Computed values

* nickel gallium sulfide, V_Ga× center in a sheet, 28-atom simulation cell: DFT-PBE thickness excluding van der Waals radii 8.811 Å, average outward relaxation of the first-neighbor shell around the defect -0.271 Å, largest displacement magnitude among host-lattice atoms 0.426 Å
* ordered In1.5Al0.5O3 (R3, rhombohedral): DFT-PBEsol electron effective mass m* 0.21 m0
* TiO2 (P3121): Buckingham (force field) atomic volume 21 Å^3/atom; vs experimental value: TiO2 (P42/mnm): volume 10.39 Å³/atom (300 K, diffraction)
* 4Hc-TaSe2 (P63mc): MACE-MPA-0 (machine-learned potential) (remark: doubtful: it includes the strain energy of another functional's geometry) ΔHf -0.8 eV/atom
* SnSi2 (I-4m2), (100) surface, 6.1 Å film, hydrogen-capped: DFT-r2SCAN conduction band minimum below the vacuum level 3.5 eV
* ordered Hf0.5Zr0.5N(10-10) surface (R-3m, rhombohedral), 5.5 Å thin film: DFT-PBEsol mean nearest-neighbor separation 2.064 Å, separation of the film's two opposite outermost atomic planes 4.279 Å, minimum nearest-neighbour distance 2.023 Å
* Ca2N (R-3m): DFT-PBEsol electronic density of states near the Fermi level (within about 0.2 eV) 0.296 states/eV per atom, mean Fermi speed 4.637 10⁵ m/s
* CrMo3N4 (P-6m2, hexagonal): DFT-PBE (remark: doubtful) lowest Γ-point phonon frequency excluding acoustic modes (imaginary reported as negative) 107.2 cm^-1
* SSeW (P-3m1, trigonal): PBE+D3(BJ) atomic volume 19 Å^3/atom
* ReFe3 (P63/mmc), (10-11) surface, 8.8 Å film: DFT-PBE (remark: doubtful) E_vac − EF 4.6 eV
* Al3Cu2Ni (P-3m1, trigonal): DFT-PBEsol lowest Γ-point phonon frequency excluding acoustic modes (imaginary reported as negative) 114.5 cm^-1
* rock salt tin arsenide(001) surface, 17.2 Å thin film: DFT-PBEsol E_vac − EF 4.4 eV
* ordered InSe0.5S0.5 (R3m, rhombohedral), nanosheet, number of layers: 1: DFT-PBE (remark: doubtful: it includes the strain energy of another functional's geometry) ΔHf -0.5 eV/atom
* soda niter (sodium nitrate), Mg_Na center, 1 out of 8: DFT-r2SCAN a-axis lattice constant 4.985 Å, cell parameter along the c axis 16.27 Å, mean dopant-site bond length (CN = 6) 2.105 Å, ΔV/V (per-atom volumes) -3.019 %
* ordered InSb0.75As0.25 (P-43m, cubic), Sn_In center, 1 out of 16: PBEsol+D3 (remark: doubtful: it includes the strain energy of another functional's geometry) substitutional energy 0.4 eV
* N5Nb2Ti3 (I4/mmm, tetragonal), P_N center (next to 6 Ti), with 10% phosphorus: DFT-PBEsol electronic density of states near the Fermi level (within about 0.4 eV) 0.444 states/eV per atom
* CuGaGe2O6 (R3, rhombohedral): DFT (LDA) electronic density of states near the Fermi level (within about 0.4 eV) 0.097 states/eV per atom
* Pd5PtSi3 (Amm2, orthorhombic), Si_Pt× center, 36-atom supercell, referenced to the pure elements: MACE-MPA-0 (machine-learned potential) formation energy 1.9 eV
* platinum diarsenide (Pa-3, cubic): DFT-r2SCAN atomic volume 18 Å^3/atom; vs experimental value: volume 17.70 Å³/atom (diffraction)
* CuAl4, (001) film, about 12 Å thick ({311} on the underlying cubic axes), with Mg for the outermost Al: DFT-PBE calculated band gap Eg 0.0 eV
* LaMn2Si2(101) surface (I4/mmm, tetragonal), 3.7 Å thin film: DFT-PBEsol electronic density of states near the Fermi level (within about 0.2 eV) 0.850 states/eV per atom, spin polarisation in the vicinity of the Fermi level 0.65 %, maximum atom-resolved spin moment 2.772 Bohr magnetons
* In4Se3S (P3m1), neutral In vacancy (site 2 of 4), 32-atom cell, from the pure elements: PBE+D3(BJ) formation energy 2.4 eV
* ordered Mg0.25Zn0.75O(010) surface (Cm, monoclinic), 4.9 Å thin film: PBE+D3(BJ) calculated band gap Eg 1.9 eV; vs experimental value: Mg0.25Zn0.75O (alloy, P63mc): band gap 3.83 eV (film, optical absorption)
* ordered AlP0.375As0.25Sb0.375 (Pm, monoclinic): DFT-r2SCAN atomic volume 24 Å^3/atom